Simulation summary

An atomically thin sheet of molybdenum(IV) sulfide (MoS<sub>2</sub>) was studied in HSE06, where its calculated band gap equals 2.16 eV.

Experimentally, WP (Pnma) has a Debye temperature of 472 K (single crystal, calorimetric, low-temperature specific heat). hexagonal tungsten monophosphide (WP) (P-6m2) was studied in PBE, where its Debye temperature from elastic wave velocities equals 466.1 K.

Within Stillinger-Weber (force field), rhombohedral CdZn<sub>4</sub>S<sub>4</sub>Se (R3m) is found to have a B<sub>0</sub> of 81 GPa.

Experimentally, SrSi2 (P4132) has a band gap of 0.04 eV (infrared optical conductivity). rhombohedral strontium disilicide (SrSi<sub>2</sub>) (R-3m) was studied in LDA, where its calculated band gap equals 0.00 eV.

Within PET-OMat-S (machine-learned potential), orthorhombic ZrTiGe<sub>2</sub> (Pmmn) is found to have a volume of 17.9 Å³/atom.

Experiment gives unstrained GeO2 (rutile, P42/mnm) a band gap of 4.6 eV (single crystal, spectroscopic ellipsometry). GeO2 (Cc) (+0.75% biaxial strain in the (001) plane) was studied in HSE06@PBE, where its calculated band gap equals 5.14 eV.

MoSiC2 (P63mc) (+2% biaxial strain in the (0001) plane) was studied in PBEsol, where its strain energy per atom equals 12.81 meV/atom and its average in-plane stress (tensile positive) equals 8.724 GPa.

cubic AuInAl (F-43m) was studied in PBE, where its volume equals 21.6 Å³/atom.

Within PET-OMat-S (machine-learned potential), cubic Be<sub>4</sub>Se<sub>3</sub>S (P-43m) ((111) biaxial strain, ε = -1%) (remark: without LO-TO splitting) is found to have a highest-frequency Γ mode without LO–TO splitting of 621 1/cm.

Within PBEsol, tetragonal LaYPt<sub>4</sub>Ga<sub>4</sub> (P4mm) (at a pressure of 8 GPa) (remark: doubtful) is found to have a density of states at the Fermi level of 0.583 states/eV per atom.

rhombohedral Co<sub>4</sub>GeSi<sub>3</sub> (R3) (uniaxial strain ε = -1% along [11-20]) was studied in PBEsol, where its volume equals 10.9 Å³/atom.

Measurements on HAlO2 (Pnma) find a density of 3.4 g/cm³ (diaspore) and a = 9.425 Å (Pbnm b is Pnma a, on the paper's own axes). Within PBE, diaspore (HAlO<sub>2</sub>) (Pnma) is found to have a calculated density of 3.281 g/cm^3, an average nearest-neighbour interatomic distance of 1.388 Å, a cell length a of 9.517 Å, a cell length b of 2.873 Å, a length of lattice vector c of 4.440 Å and a mean distance between the aluminum site and the 6 closest atoms of 1.935 Å.

Within HSE06@PBE, hexagonal NaSnN (P6<sub>3</sub>mc) is found to have a calculated direct band gap of 2.208 eV.

Within PBEsol, orthorhombic NbTi<sub>3</sub>Ge<sub>4</sub> (Pmmm) is found to have a formation energy of -0.49 eV/atom.

Within vdW-DF-cx, rhombohedral La<sub>2</sub>PbHfO<sub>6</sub> (R-3) (at a pressure of 2 GPa) is found to have an electron band mass of 2.09 mₑ.

Within PBEsol, hexagonal Au<sub>2</sub>HgSn (P-6m2) (at a pressure of 0.5 GPa) is found to have a mean density of states in a window of roughly ±0.4 eV centred on E<sub>F</sub> of 0.349 states/eV per atom.